First-principles data

## LaAu4Ag [F-43m]
PET-OMat-S (machine-learned potential) results
isotropic aggregate V_P: 3.021 km/s
polycrystalline transverse sound velocity: 1.185 km/s
Debye temperature from elastic constants: 145.4 K

## Sr2GeS3 [C2/c]
TASK results
directional harmonic mean hole mass ⟨1/m_h*⟩⁻¹: 1.347 mₑ

## GaAlBP3 [Imm2]
r²SCAN results
heat of formation: -0.37 eV per atom

## InAl4As4Sb [R3m], (0001) in-plane biaxial strain of -0.5%
SCAN results
conduction-band effective mass: 0.10 mₑ

## CaSn2S3 [P-3m1]
PBEsol results
C33: 94.21 GPa
C44: 50.07 GPa
median photon energy hν for optical transitions: 3.223 eV
Poisson's ratio ν_H in the Hill approximation: 0.269
isotropic aggregate V_P: 4.937 km/s
polycrystalline transverse sound velocity: 2.774 km/s

## ThSi2-type yttrium disilicide [I41/amd]
LDA results
cell volume per atom: 18.3 Å³/atom
experimental value: YSi2 (P6/mmm): volume = 17.53 Å³/atom (diffraction)

## Rb2PtF5 [P4/mmm]
r²SCAN results
heat of formation: -2.29 eV per atom

## CdZn2BiSb [P-3m1], -1.5% biaxial (0001) strain at constant perpendicular cell length
PET-OMAD-S (machine-learned potential) results
total energy per atom referenced to zero strain: 4.111 meV atom⁻¹
mean biaxial stress (tension positive): -1.844 GPa